First-principles data

[DFT-r2SCAN] CuPTi (space group #129): volume = 13.1 A^3/atom
[r2SCAN+rVV10] byströmite (MgO6Sb2): volume = 11.1 A^3/atom; vs experiment: volume 10.97 Å³/atom (diffraction)
[DFT-r2SCAN] Tl7Tm (space group #225): volume = 27.8 A^3/atom
[DFT-r2SCAN] B2CeK2O6 (space group #166): volume = 14.1 A^3/atom
[DFT-HSE06] AlCl6Li3 (space group #146): volume = 25.4 A^3/atom
[r2SCAN+rVV10] ScGeS3 (space group C2/m): volume = 22.0 A^3/atom
[r2SCAN+rVV10] Cl6GePb2 (space group #19): volume = 25.7 A^3/atom
[DFT-r2SCAN] BeCuPd (space group #123): volume = 11.3 A^3/atom
[r2SCAN+U] AuCo2NaO4 (space group #187): volume = 10.2 A^3/atom
[r2SCAN+rVV10] As4CaSn3 (space group #221): volume = 23.8 A^3/atom
[DFT-r2SCAN] Bi12O20Pb (space group #197): volume = 16.5 A^3/atom; vs experiment: volume 16.52 Å³/atom (293 K, diffraction)
[r2SCAN+rVV10] Cl2PbZr (space group #164): volume = 25.1 A^3/atom
[DFT-r2SCAN] Li4O (space group #166): volume = 12.0 A^3/atom
[DFT-r2SCAN] IrMg2Pt2Zn (space group #156): volume = 14.6 A^3/atom
[r2SCAN+rVV10] AgClCsI (space group #36): volume = 34.4 A^3/atom
[DFT-r2SCAN] ErGaZn (space group #186): volume = 19.3 A^3/atom
[r2SCAN+rVV10] AgBrF4 (space group C2/m): volume = 15.3 A^3/atom
[DFT-r2SCAN] SbTi3 (space group #67): volume = 18.0 A^3/atom; vs experiment: SbTi3 (Pm-3n): volume 17.76 Å³/atom (diffraction)
[r2SCAN+D4] LiAu2PS4 (space group I222): volume = 23.8 A^3/atom
[r2SCAN+rVV10] BaCuBr3 (space group Cc): volume = 29.7 A^3/atom
[DFT-r2SCAN] Be2CuNi2Si (space group #164): volume = 9.8 A^3/atom
[r2SCAN+rVV10] C2O4Ta (space group #69): volume = 15.2 A^3/atom
[r2SCAN+rVV10] wurtzite InP (space group #186): volume = 25.5 A^3/atom; vs experiment: InP (F-43m): volume 25.27 Å³/atom (diffraction)
[DFT-r2SCAN] AsTe2Tl (space group #13): volume = 32.0 A^3/atom